Calculated properties

Calculations on a neutral Ti vacancy in rock-salt TiN (Fm-3m) (32-atom cell) with DFT-PBE yield a DOS within ~0.4 eV of E_F of 0.417 states/eV per atom. With DFT-PBEsol, we obtain for a (112̄0)-oriented AlBP₂ surface (#156) (13.9 Å film) an electron affinity (EA) of 4.19 eV. Calculations on Si₂CGe (#160) with revPBE yield a DOS within ~0.2 eV of E_F of 0.234 states/eV per atom and a Fermi velocity averaged over the Fermi surface of 8.192 10⁵ m/s. With DFT-PBEsol, we obtain for the point defect Cd_{Tl} in Cs₂InTlH₆ (#225) (1 in 4) (remark: doubtful: the k-mesh, or the interpolation on it, may be too coarse) an a-axis lattice constant of 8.873 angstrom, an average distance from the impurity site to the 6 nearest atoms of 2.138 angstrom and a per-atom volume change ΔV/V_0 of 0.698 %. Calculations on a (101̄0)-oriented wurtzite MgTe surface (#186) (4.0 Å film) with DFT (LDA) yield an ionization potential (IP) of 5.99 eV. With PET-OMat-S (machine-learned potential), we obtain for a (100)-oriented TiFeB₂ surface (#31) (9.1 Å film) (remark: not the ground state) a surface energy per unit area of 2.99 J m-2. With PBE+D3(BJ), we obtain for a sheet of Janus SnSSe (P3m1) (4 layers) a calculated lowest direct bandgap of 0.842 eV. Experiment gives SnSe (Fm-3m) a volume of 27.27 Å³/atom (diffraction). With DFT-PBEsol, we obtain for rock-salt SnSe a volume of 26.2 Å3/atom. With AM05, we obtain for the neutral point defect Va_{Si} (next to 3 Si and 1 Sn) in ordered Sn₀.₂₅Si₀.₇₅ (#160) (28-atom cell, Si-rich) a formation enthalpy of 1.62 eV. Calculations on a (112̄0)-oriented ordered Sc₀.₅Al₀.₅N surface (#166) (7.6 Å film) with DFT (LDA) yield an electron affinity (EA) of 3.61 eV. Calculations on a (100)-oriented Cu₃Al surface (#59) (4.2 Å film) with DFT (LDA) (remark: doubtful: it includes the strain energy of another functional's geometry) yield a surface energy per unit area of 1.65 J m-2. With DFT-PBE, we obtain for a (112̄0)-oriented ordered Ta₀.₅Nb₀.₅N surface (#187) (4.5 Å film) a workfunction of 4.09 eV. Calculations on a neutral Co-on-Ge antisite in Co4GeSi3 (R3) (32-atom cell) with DFT-PBE (remark: doubtful: the moment doesn't fit the electron count, so bands are partly filled on this k-mesh) yield a calculated HOMO-LUMO energy gap ΔE_HL of 0.000 eV. Calculations on ordered Pb₃Sn₂Se₁.₅S₀.₅Te₃ (#5) with DFT-PBEsol yield an energy relative to the composition-weighted average of Pb₃Sn₂Se₂Te₃ and Pb₃Sn₂S₂Te₃ in their Imm2 forms of 0.349 meV atom⁻¹. With DFT-PBEsol, we obtain for Mn₂NbVO₇ (#8) a Poisson's ratio (Hill) of 0.362, a polycrystalline longitudinal elastic wave velocity v_l of 5.963 km/s, a v_t (polycrystal) of 2.774 km/s and a Θ_D (elastic) of 395.9 K. Calculations on a (111)-oriented fluorite-type CoSi₂ surface (12.3 Å film) with DFT-PBE yield a DOS within ~0.2 eV of E_F of 0.514 states/eV per atom. Calculations on a neutral S vacancy in GdS (Fm-3m) (32-atom cell) with DFT-PBEsol (remark: not the ground state; doubtful) yield a total spin moment m_s of the cell of 109.2 μB. With PBEsol+SOC, we obtain for a (0001)-oriented hcp Tl surface (5.6 Å film) a DOS within ~0.2 eV of E_F of 1.002 states/eV per atom. With DFT (r2SCAN), we obtain for Mg2CuAuF6 (Fm-3m) a volume of 11.7 Å3/atom. Calculations on the (100) surface of TiNbO4 (Cmmm) (10.0 Å film) with DFT-PBEsol yield a workfunction of 4.84 eV. Experimentally, Al (fcc, Fm-3m) has a vacancy formation energy of 0.68 eV (muon trapping). With EAM (force field), we obtain for the neutral point defect Va_{Al} in hcp Al (#194) (36-atom cell, from the pure elements) a formation enthalpy of 0.81 eV. With SCAN, we obtain for SnGeSi₁₀ (#8) a calculated largest spacing between adjacent energy levels near the Fermi level of 0.397 eV and a calculated HOMO-LUMO energy gap ΔE_HL of 0.397 eV. With DFT-PBEsol, we obtain for a (112̄0)-oriented TaCu surface (#166) (6.9 Å film) an average distance from each atom to its closest neighbor of 2.580 angstrom, a slab thickness between the outermost nuclei of 5.292 angstrom and a minimum interatomic distance of 2.472 angstrom. Calculations on a neutral O vacancy (site 5 of 5) in SiO2 (C2) (24-atom cell, O-rich) with DFT (LDA) (remark: doubtful: it includes the strain energy of another functional's geometry) yield a formation enthalpy of 5.84 eV. Calculations on a (010)-oriented Au₂O₃ surface (#43) (6.5 Å film) with DFT-PBE yield a surface energy per unit area of 1.07 J m-2. Calculations on Sc₂SiGeO₇ (#8) with DFT-PBE yield an electron effective mass of 2.38 m_0. Calculations on a (111)-oriented cubic K₂PtBr₆ surface (#225) (11.5 Å film) with DFT-PBE yield a calculated lowest direct bandgap of 1.376 eV. Calculations on the (11-20) surface of ScInAl2N4 (P3m1) (5.0 Å film) with DFT-PBEsol yield a calculated E_gap of 1.21 eV. With PBE+D3(BJ), we obtain for HfNbSe₄ (#10) a volume of 22.1 Å3/atom. With DFT-PBEsol, we obtain for the point defect Al_{Pb} in Sn₃PbSe₄ (#221) (1 in 4) (remark: doubtful: the moment doesn't fit the electron count, so bands are partly filled on this k-mesh) a total spin moment m_s of the cell of 0.749 μB and a maximum spin magnetic moment on a single atom of 0.145 μB. With DFT (r2SCAN), we obtain for Ge2CSi3N8 (Pm) a mass density of 4.070 g/cm^3, an average distance from each atom to its closest neighbor of 1.667 angstrom, an a-axis lattice constant of 7.548 angstrom, a b-axis length of 2.909 angstrom, a cell parameter along the c axis of 7.566 angstrom and a conventional unit cell angle β of 119.7 deg. With DFT-PBEsol, we obtain for a (010)-oriented Ca₂SnO₄ surface (#55) (9.7 Å film) an electron affinity (EA) of 2.47 eV.